DFT results

## TlScS2 [#194]
SevenNet-0 (machine-learned potential) results
incompressibility: 42 GPa

## ordered Si0.5Ge0.5 [#8]
PET-OMAD-S (machine-learned potential) results
incompressibility: 76 GPa

## ordered Rb0.5Li0.5H [#123]
GGA-PBE results
incompressibility: 16 GPa

## IrRuGeSi [Pmn21]
PET-OMat-S (machine-learned potential) results
incompressibility: 200 GPa

## Sn2PbSeTe2 [P3m1]
PET-OMat-S (machine-learned potential) results
incompressibility: 29 GPa

## Ge [#206]
GFN1-xTB (tight binding) results
incompressibility: 63 GPa
experiment: Ge (phase not stated): bulk modulus 76.8 GPa (73 K, cubic, from single-crystal elastic constants)

## Ti3Mn3InSb [#38]
PET-OMat-S (machine-learned potential) results
incompressibility: 78 GPa

## wurtzite AlSb
RPBE results
incompressibility: 48 GPa
experiment: AlSb (F-43m): bulk modulus 58.2 GPa

## AgCuAl2 [R3m]
PET-OMat-S (machine-learned potential) results
incompressibility: 101 GPa

## In4AlN4As [#44]
PET-OMat-S (machine-learned potential) results
incompressibility: 105 GPa

## ScBiSe2Te [#160]
PET-OMat-S+D3(BJ) (machine-learned potential) results
incompressibility: 49 GPa

## Li3SrGaTe4 [#215]
PET-OMAD-S (machine-learned potential) results
incompressibility: 31 GPa